DFT results

compound & symmetry & case & functional & remark & volume [Å³/atom] & experiment \\
\hline
rhombohedral bismuth nickelate (BiNiO$_3$) & #161 & - & PET-OMAD-S (machine-learned potential) & - & 11.1 & - \\
tetragonal AgF$_4$NiTl & #107 & - & PET-OMat-S (machine-learned potential) & - & 15.5 & - \\
cubic RuSi$_2$ & #225 & - & CHGNet 0.3.0 (machine-learned potential) & - & 15.8 & - \\
Ti5S8 & C2/m & +1.2% biaxial strain in the (001) plane & PBEsol & - & 17.6 & - \\
WMoN2 & P-6m2 & - & PBEsol & - & 9.9 & - \\
β-tin monoselenide & - & (010) plane strained biaxially by +0.75% & LDA & - & 25.5 & unstrained SnSe (Fm-3m): volume = 27.27 Å³/atom (diffraction) \\
trigonal ordered Sn$_{1.5}$Ge$_{0.5}$C & #156 & - & r²SCAN & - & 20.5 & - \\
orthorhombic HfNZr & #65 & (100) plane strained biaxially by -2.4% & PBE & - & 15.4 & - \\
rhombohedral AuF$_4$Sc & #166 & - & PBEsol & - & 13.2 & - \\
tetragonal Al$_2$BaO$_6$Ti & #123 & - & r²SCAN & - & 10.3 & - \\
hexagonal C$_2$Zr$_3$ & #194 & - & PBEsol & - & 15.4 & - \\
orthorhombic Dy$_2$MnSi$_4$ & #63 & - & PBE & - & 18.9 & - \\
2H-silicon carbide & #186 & (0001) plane strained biaxially by +2% & PBEsol & - & 10.7 & unstrained SiC (P63mc): volume = 10.34 Å³/atom (diffraction) \\
Er$_9$V$_4$B & Cmcm & - & PBE & - & 23.6 & - \\
Sc2O3 & P-3m1 & +2.4% uniaxial strain along [11-20] & rigid-ion Morse (force field) & doubtful: it relaxed to a cell whose proportions differ from the given one's by over 8% & 11.9 & unstrained Sc2O3 (Ia-3): volume = 11.80 Å³/atom (diffraction) \\
tetragonal LaSSbZn & #129 & (100) plane strained biaxially by -3% & PBE & - & 25.1 & - \\
A15 trichromium silicide & - & - & PET-OMat-S (machine-learned potential) & - & 11.5 & volume = 11.81 Å³/atom (diffraction) \\
rutile hafnia & #136 & - & SevenNet-0 (machine-learned potential) & - & 12.7 & HfO2 (P21/c): volume = 11.53 Å³/atom (diffraction) \\
rhombohedral Al$_4$PbSi & #160 & - & vdW-DF-cx & - & 21.2 & - \\
anatase titanium dioxide & #141 & - & GFN1-xTB (tight binding) & - & 10.2 & volume = 11.36 Å³/atom (diffraction) \\
GeBiSb3Te7 & P3m1 & - & rev-vdW-DF2 & - & 32.0 & - \\
orthorhombic AlAuO$_6$Ti$_2$ & #25 & external pressure of 5 GPa & PBEsol & - & 11.1 & - \\
tetragonal ordered Li$_2$Zr$_{0.5}$Ti$_{0.5}$SiO$_5$ & #99 & - & PET-OMat-S (machine-learned potential) & - & 10.8 & - \\
orthorhombic Au$_3$Bi$_2$Ga$_3$ & #25 & - & PBE & - & 25.0 & - \\